Calculated properties

When iron vanadate (FeVO₄) (F222, orthorhombic) is calculated with HSE (remark: doubtful), the computed Eg is 1.08 eV. Measurements on FeVO4 (P-1) find an optical gap of 2.1 eV.
We ran HSE on ordered Zr₀.₅Ti₀.₅Au₄ (P4/m, tetragonal) and found that its average volume per atom is 17.4 Å^3/atom.
When stannite copper cadmium tin sulfide (I4̄2m, tetragonal) (+1.2% axial strain in the [001] direction) is calculated with LAK, the computed minimum vertical band gap is 0.566 eV. Experiment gives unstrained Cu2CdSnS4 (I-42m) a band gap of 1.41 eV.
We ran GGA-PBEsol on SrPdAu4 (P-6m2) and found that its mean density of states in a window of roughly ±0.2 eV centred on EF is 0.264 states/eV per atom, its VRH shear modulus G is 44.55 GPa, its modulus of elasticity (Hill average) is 118.8 GPa, its C11 is 170.2 GPa, its C12 is 83.49 GPa and its C13 is 87.45 GPa.
When IrPd (R3̄m, rhombohedral) is calculated with vdW-DF2, the average volume per atom is 16.2 Å^3/atom.
When HgIn₂Te₂Se₂ (P2, monoclinic) is calculated with AM05, the average volume per atom is 32.5 Å^3/atom.
We ran GGA-PBEsol on ScCu₄In (F4̄3m, cubic) and found that its VRH shear modulus G is 67.29 GPa, its modulus of elasticity (Hill average) is 172.1 GPa, its C11 is 203.3 GPa, its C12 is 92.86 GPa, its C44 is 76.81 GPa and its Poisson's ratio (Hill) is 0.279.
We ran HSEsol on TaMnIrRh (Pmmm, orthorhombic) (remark: doubtful: it relaxed to a cell whose proportions differ from the given one's by over 8%) and found that its computed Eg is 0.00 eV.
We ran sX-LDA on wurtzite cadmium telluride (-1% axial strain in the [0001] direction) and found that its average volume per atom is 33.8 Å^3/atom. In experiments on unstrained CdTe (F-43m), the volume is 34.01 Å³/atom (diffraction).
When calcium metavanadate (CaV₂O₆) (C2/m, monoclinic) is calculated with r²SCAN, the formation energy is -2.84 eV atom⁻¹. Experiment gives it a formation enthalpy of -2329 kJ/mol (298 K, Kubaschewski's thermochemical tables).
When BaSrNF (R3m, rhombohedral) is calculated with HSEsol, the computed Eg is 2.70 eV.
We ran SevenNet-l3i5+D3(BJ) (machine-learned potential) on LiGaSbH (P3m1) and found that its average volume per atom is 18.1 Å^3/atom.
When RbKSb2S4 (C2) is calculated with PET-OMat-S+D3(BJ) (machine-learned potential) (remark: without LO-TO splitting), the maximum zone-center phonon frequency (no LO-TO splitting) is 326 cm-1.
We ran r²SCAN on lithium peroxide (LiO) (P4₂/mnm, tetragonal) (uniaxial [100] strain of +1.6%, laterally clamped) (remark: without LO-TO splitting) and found that its maximum zone-center phonon frequency (no LO-TO splitting) is 873 cm-1. In experiments on unstrained LiO (P63/mmc), the highest zone-centre phonon is 788 cm⁻¹ (powder, Raman).
We ran r²SCAN on Rb₂NaRhBr₆ (P3̄m1, trigonal) and found that its harmonic average of the effective mass of holes over crystal directions is 3.348 m_e.
When CdHgSTe (Cm, monoclinic) (shear strain of +3.6% between the [010] and [001] directions) is calculated with r²SCAN, the frequency of the lowest Γ-point optical mode (negative values denote imaginary frequencies) is 19.31 cm-1.